Task: estimate the r²SCAN result for Cu2ZnIn2Se4S (Cm).
Answer: cell volume per atom 23.5 Å^3/atom

Task: estimate the PET-OMat-S+D3(BJ) (machine-learned potential) result for HfVSnS6 (#8).
Answer: cell volume per atom 20.3 Å^3/atom

Task: estimate the r2SCAN+D3(BJ) result for Ca2RhF8 (#12).
Answer: cell volume per atom 13.3 Å^3/atom

Q: What does r2SCAN+rVV10 give for Sc5Al3 (#139)?
A: The cell volume per atom is 20.5 Å^3/atom.

Task: estimate the r²SCAN result for Mg2BeHg9S6Te6 (Cm).
Answer: cell volume per atom 29.1 Å^3/atom

Task: estimate the MACE-MPA-0 (machine-learned potential) result for Sc5GaN6 (#12).
Answer: cell volume per atom 11.2 Å^3/atom

Task: estimate the SevenNet-l3i5+D3(BJ) (machine-learned potential) result for CsNiBr3 (P63/mmc).
Answer: cell volume per atom 30.1 Å^3/atom
Experimentally, it has a volume of 29.66 Å³/atom (100 K, diffraction).

Q: What does PBEsol give for Ta2V2Cr3W5Mo4 (#121)?
A: The cell volume per atom is 14.7 Å^3/atom.

Q: What does PBEsol give for LaY3O6 (Cm)?
A: The cell volume per atom is 13.9 Å^3/atom.

Q: What does MACE-MPA-0 (machine-learned potential) give for Hf2Fe2Ir4Co3NiGa4 (#42)?
A: The cell volume per atom is 14.0 Å^3/atom.

Task: estimate the r²SCAN result for Ru2RhPt (#99).
Answer: cell volume per atom 14.0 Å^3/atom

Task: estimate the Stillinger-Weber (force field) result for ZnCd5S5Se (#3).
Answer: cell volume per atom 24.4 Å^3/atom

Task: estimate the PET-MAD-S 1.6 (machine-learned potential) result for Nb4InTe4Se4 (#216).
Answer: cell volume per atom 27.2 Å^3/atom

Task: estimate the r²SCAN result for Na2LiRhH6 (#225).
Answer: cell volume per atom 9.3 Å^3/atom

Q: What does r²SCAN give for YLuTa2O8 (#82)?
A: The cell volume per atom is 12.1 Å^3/atom.

Q: What does PBEsol give for KRb3Cu2Au2Cl4Br8 (P-4m2)?
A: The cell volume per atom is 28.8 Å^3/atom.